Within HSE06 hybrid DFT, Sc2Ru3Co [R-3m] is found to have a density of states within about 0.2 eV of the Fermi level of 0.428 states/eV per atom, a spin polarisation near the Fermi level of -20.95 % and a largest spin moment on one atom of 1.864 μB.
Within PBEsol+DMFT, YTi2Ge4 [Immm] is found to have a largest lasting moment of a d shell in the paramagnet of 0.141 μB, a largest instantaneous moment of a d shell of 1.643 μB and a mass enhancement of the quasiparticles of 1.130.
Within r²SCAN0, SrLiSb [P63/mmc] is found to have a volume of 28.0 Å³ per atom. Experiment gives SrLiSb (Pnma) a volume of 27.29 Å³/atom (diffraction).
Within PET-OMat-S (machine-learned potential), Al4Ru2CoCu [Amm2] is found to have a bulk modulus of 169 GPa.
Within HSE06+D3(BJ), VW3Se7Te [P3m1] is found to have a magnetic moment of 0.08 μB per atom.
PdAu5Zn4 [Cmmm] was studied in HSEsol, where its volume equals 15.3 Å³ per atom.
Within r2SCAN meta-GGA, WAlO4 [I41/a] is found to have a density of 7.495 g/cm³, a mean distance to the nearest neighbour of 1.915 Å, a lattice constant a of 9.107 Å and a lattice constant c of 5.874 Å. Experimentally, WAlO4 (C2/m) has a density of 7.69 g/cm³ (single crystal).
Ag2InGa4 [C2/m] was studied in optB88-vdW (remark: doubtful: it includes the strain energy of another functional's geometry), where its formation energy equals 0.08 eV per atom.
Within rVV10, VHf2SeS5 [Cm] (at a pressure of 2 GPa) is found to have a lattice constant a of 6.162 Å, a lattice constant b of 10.64 Å, a lattice constant c of 5.685 Å, a density of 5.769 g/cm³, a mean distance to the nearest neighbour of 2.461 Å and a shortest distance from V to its first shell of neighbours of 2.416 Å.
PtLi8 [I4/mmm] was studied in r2SCAN meta-GGA, where its lattice constant c equals 4.066 Å, its density equals 2.731 g/cm³ and its longest distance from Pt to its first shell of neighbours equals 2.735 Å.
Within HLE17, Ge3Si6C [R3m] is found to have a density of states within about 0.2 eV of the Fermi level of 0.037 states/eV per atom.
Within DFT (PBEsol), Sr2Ni4Mg3Zn3 [P6/mmm] is found to have a formation energy of -0.11 eV per atom.
Within rev-vdW-DF2, Sn2Te3 [R-3m] ((0001) plane strained biaxially by +3.6%, remaining dimensions unchanged) (remark: doubtful) is found to have an energy relative to the unstrained cell of 19.56 meV/atom.
Co2Pt4AuCu [P4mm] (+3% biaxial strain in the (110) plane) was studied in DFT (PBEsol), where its lattice constant a equals 2.709 Å, its lattice constant c equals 15.41 Å, its density equals 17.05 g/cm³, its mean distance to the nearest neighbour equals 2.598 Å, its shortest distance from Au to its first shell of neighbours equals 2.709 Å and its longest distance from Au to its first shell of neighbours equals 2.985 Å.
Within DD-r²SCANH+SOC, CGa4I6O [R3m] (at a pressure of 1 GPa) is found to have a calculated smallest direct gap of 2.576 eV.
Ag2Al [Cmcm] was studied in r2SCAN meta-GGA, where its density of states within about 0.2 eV of the Fermi level equals 0.263 states/eV per atom, its shear modulus (Hill average) equals 35.80 GPa, its Young's modulus (Hill average) equals 96.68 GPa, its Poisson's ratio (Hill average) equals 0.350, its longitudinal speed of sound in a polycrystal equals 4.357 km/s and its transverse speed of sound in a polycrystal equals 2.092 km/s.